DFT results

Formula & Symmetry & Functional & Remark & Result & observed \\
\hline
Cd5ZnO6 & C2/m & HSE06 hybrid DFT & - & calculated lowest direct bandgap 1.07 eV; calculated fundamental gap including spin–orbit effects 1.02 eV; calculated direct band gap with SOC 1.06 eV & Cd5ZnO6 (alloy, Fm-3m): optical gap = 2.88 eV (film, optical absorption) \\
NbVCo2Sn2 & Pm & r2SCAN meta-GGA & - & number of 4d electrons per niobium atom in filled states 4.3; normalized first moment of the occupied Nb 4d projected density of states about the VBM -1.98 eV; number of 3d electrons per vanadium atom in filled states 3.9; normalized first moment of the occupied V 3d projected density of states about the VBM -1.28 eV; number of 3d electrons per cobalt atom in filled states 8.0; normalized first moment of the occupied Co 3d projected density of states about the VBM -1.51 eV & - \\
Cu2PO4 & P-1 & r2SCAN meta-GGA & - & average Bader volume of Cu 12.6 Å^3; average Bader volume of P 2.8 Å^3; average Bader volume of O 13.4 Å^3 & - \\
SrPdTe & I41md & r2SCAN meta-GGA & - & electronic band gap at the r2SCAN level without SOC 0.25 eV & - \\
LaNi4In6 & I-42m & r2SCAN meta-GGA & - & CIELAB lightness L* 81; CIELAB a* (+ red, − green) 0.00; b* 4; CIELAB chroma 4 & - \\
PbYbCuSe3 & Cmcm & r2SCAN meta-GGA & - & cell volume per atom 24 Å3/atom & - \\
CoSb(PO4)2 & P-1 & r²SCAN+U & - & average Bader volume of Co 10.8 Å^3; average Bader volume of Sb 12.7 Å^3; average Bader volume of P 2.8 Å^3; average Bader volume of O 14.9 Å^3 & - \\
La2ZnP & Cmcm & r²SCAN+rVV10 & - & formation energy from the elements -1.0 eV/atom & - \\
GaTeI & Pmn2_1 & r²SCAN+rVV10 & - & effective electron mass in the a direction 0.21 m_e; me*[001] 0.49 m_e; me* along b 0.68 m_e & - \\
CsPaAs2 & R-3m & r²SCAN+rVV10 & - & average Bader volume of Cs 38.3 Å^3; average Bader volume of Pa 22.0 Å^3; average Bader volume of As 35.4 Å^3 & - \\
MnRh2Pt & P4/mmm & r2SCAN meta-GGA & - & DOS(EF) (with SOC) 0.71 per eV per atom; cohesive energy including spin-orbit coupling 5.07 eV/atom & - \\
Ba2Au3Zn6 & P-62m & r2SCAN meta-GGA & - & imaginary part of the interband dielectric function at 0.5 eV 102; imaginary part of the interband dielectric function at 0.75 eV 63; imaginary part of the interband dielectric function at 1 eV 37; imaginary part of the interband dielectric function at 1.25 eV 22; imaginary part of the interband dielectric function at 1.5 eV 22; imaginary part of the interband dielectric function at 2 eV 17 & - \\
Ni4GaGe & Pmc2_1 & r2SCAN meta-GGA & - & number of 3d electrons per nickel atom in filled states 8.9; centroid of the occupied Ni 3d PDOS (EF = 0) -1.99 eV; number of 4s electrons per gallium atom in filled states 1.2; centroid of the occupied Ga 4s PDOS (EF = 0) -7.61 eV; number of 4p electrons per gallium atom in filled states 2.5; centroid of the occupied Ga 4p PDOS (EF = 0) -4.22 eV & - \\
ZnCr2VO6 & P1 & HSE06 hybrid DFT & - & calculated energy band gap 2.5 eV & - \\
ordered SrMg0.5Zn0.5 & P4/mmm & r2SCAN meta-GGA & - & number of 3d electrons per zinc atom in filled states 10; centroid of the occupied Zn 3d PDOS (EF = 0) -7.14 eV & - \\
Ba3AgNb2O9 & C2/m & r²SCAN shifted to the HSE06 gap & - & calculated absorption edge offset above Eg 0.19 eV; direct absorption edge (α = 10 μm⁻¹) 2.28 eV; direct absorption coefficient at 589 nm 0.00 per μm; photovoltaic efficiency limit of a 0.5 μm film from direct optical transitions 15.4 % & - \\
Y2CoRhAl4 & Amm2 & r2SCAN meta-GGA & - & imaginary part of the interband dielectric function at 0.5 eV 59; imaginary part of the interband dielectric function at 0.75 eV 40; imaginary part of the interband dielectric function at 1 eV 28; imaginary part of the interband dielectric function at 1.25 eV 22; imaginary part of the interband dielectric function at 1.5 eV 20; imaginary part of the interband dielectric function at 2 eV 17 & - \\
Ba2CaAg3Sb4 & P-4m2 & r²SCAN+rVV10 & - & unscreened intraband plasma energy 3.98 eV; minimum Drude plasma frequency over polarization directions 0.18 eV; first (lowest) plasmon energy 11.13 eV; solar absorptance at zero transmittance 55 %; T_vis of a 10 nm film 35 %; width of the photon-energy range with hyperbolic dispersion 0.92 eV & - \\
C12H16N2O12 & P-1 & r²SCAN+rVV10 & - & splitting of the top two valence bands 0.05 eV & - \\
YTiO3Br & C2/m & r2SCAN meta-GGA & - & minimum titanium–oxygen bond distance d_min 1.85 Å; minimum yttrium–oxygen bond distance d_min 2.16 Å; minimum yttrium–bromine bond distance d_min 3.02 Å & - \\
Sc5SnTe5 & C2/m & r²SCAN+rVV10 & - & imaginary part of the interband dielectric function at 0.5 eV 5.6; imaginary part of the interband dielectric function at 0.75 eV 5.4; imaginary part of the interband dielectric function at 1 eV 6.9; imaginary part of the interband dielectric function at 1.25 eV 10; imaginary part of the interband dielectric function at 1.5 eV 10; imaginary part of the interband dielectric function at 2 eV 10 & - \\
CaPtAg & Cmcm & r2SCAN meta-GGA & - & average Bader volume of Ca 13.5 Å^3; average Bader volume of Pt 27.9 Å^3; average Bader volume of Ag 20.8 Å^3 & - \\
LaRu2Ga2 & I4/mmm & r2SCAN meta-GGA & - & average La Bader charge 1.56 e; average Ru Bader charge -0.77 e; average Ga Bader charge -0.01 e & - \\
InSb3 & Amm2 & r²SCAN+rVV10 & - & minimum Sb–Sb interatomic distance 2.83 Å; minimum indium–antimony bond distance d_min 2.90 Å & - \\
Mg2Cu2Au3 & Cmmm & r2SCAN meta-GGA & - & Fermi-level DOS projected onto Cu 3d orbitals (per eV per Cu atom) 0.086; Fermi-level DOS projected onto Au 5d orbitals (per eV per Au atom) 0.065 & - \\
Cs3Pu4Br12 & Im-3 & r²SCAN+U & - & number of 5p electrons per cesium atom in filled states 6.0; centroid of the occupied Cs 5p PDOS (EF = 0) -10.23 eV; number of 6d electrons per plutonium atom in filled states 1.4; number of 5f electrons per plutonium atom in filled states 5.8; centroid of the occupied Pu 5f PDOS (EF = 0) -0.90 eV; number of 4p electrons per bromine atom in filled states 5.4 & - \\
CdZnNi2F8 & Cmmm & r²SCAN+U & - & me*[001] 0.47 m_e; me* along b 0.50 m_e; effective electron mass in the a direction 0.50 m_e & - \\
Ba3La7Cr7Ti3O30 & P1 & r²SCAN+U & - & effective mass of electrons 3.00 m_e & - \\
Li6TeS2 & I4/mmm & r2SCAN meta-GGA & - & minimum lithium–sulfur bond distance d_min 2.52 Å; minimum lithium–tellurium bond distance d_min 2.71 Å & - \\
Ag2FeF6 & P4_2/mnm & r²SCAN+U & - & minimum iron–fluorine bond distance d_min 1.90 Å; minimum silver–fluorine bond distance d_min 2.21 Å & - \\
Ba4Np3S10 & I4/mmm & r²SCAN+rVV10 & - & formation energy from the elements -2.1 eV/atom & - \\
Nb4GaC2 & Cmcm & r2SCAN meta-GGA & metallic, and in good metals electrons carry most of the heat & Pugh's ratio B/G 2.08; longitudinal acoustic velocity 6.82 km/s; speed of sound (transverse waves) 3.69 km/s; mean sound velocity vm 4.12 km/s; Debye temperature (ΘD) 510 K; minimum phonon thermal conductivity 1.4 W m⁻¹ K⁻¹ & - \\